Crystal; Space group; Case; Method; Remark; Result; experiment
Ag₂BZn₆; Fm3̄m, No. 225; -; r2SCAN meta-GGA; doubtful; density of states within about 0.2 eV of the Fermi energy 0.352 states/eV per atom; -
L12 Al₃Mg; -; in the unit cell of MgGa₃; AM05; -; density of states within about 0.2 eV of the Fermi energy 0.347 states/eV per atom; -
CoSbSn; F4̄3m, No. 216; -; DFT (PBEsol); -; "density of states within about 0.2 eV of the Fermi energy 0.530 states/eV per atom; Fermi-surface average of vF 4.582 10⁵ m/s; shear modulus (VRH average) 28.35 GPa; isotropic Young's modulus in the Voigt–Reuss–Hill (VRH) scheme 78.19 GPa; elastic stiffness coefficient c11 182.7 GPa; elastic stiffness coefficient c12 70.31 GPa"; -
Sr3InO; Pm-3m; -; HSEsol; -; density of states within about 0.2 eV of the Fermi energy 0.434 states/eV per atom; -
TiNbCN; Pmma; -; HSE06 hybrid DFT; -; density of states within about 0.2 eV of the Fermi energy 0.188 states/eV per atom; -
LaScSi; P4/nmm, No. 129; -; r2SCAN meta-GGA; -; "density of states within about 0.2 eV of the Fermi energy 1.442 states/eV per atom; unscreened plasma energy averaged over polarisation directions 2.508 eV; intraband plasma frequency ωp (E ∥ ab) 2.080 eV; bare c-axis plasma frequency ωp,c 3.196 eV; directionally averaged resistivity–mean free path product 16.85 10⁻¹⁶ Ω m²; (ρλ)_ab 18.68 10⁻¹⁶ Ω m²"; -
Co₂ScSn; Fm3̄m, No. 225; -1.5% biaxial strain parallel to (001); DFT-LDA; -; "density of states within about 0.2 eV of the Fermi energy 0.514 states/eV per atom; Fermi-surface average of vF 3.322 10⁵ m/s; spin polarization near EF 45.86 %; highest spin magnetic moment among all atomic sites 0.572 μB"; unstrained Co2ScSn (Fm-3m): ordered moment 0.55 μB (for Co, magnetization at 5 K)
CuGaRhTi; F4̄3m, No. 216; -; BEEF-vdW; -; "density of states within about 0.2 eV of the Fermi energy 0.862 states/eV per atom; Fermi-surface average of vF 2.652 10⁵ m/s; shear modulus (VRH average) 33.90 GPa; isotropic Young's modulus in the Voigt–Reuss–Hill (VRH) scheme 94.71 GPa; elastic stiffness coefficient c11 165.8 GPa; elastic stiffness coefficient c12 146.4 GPa"; -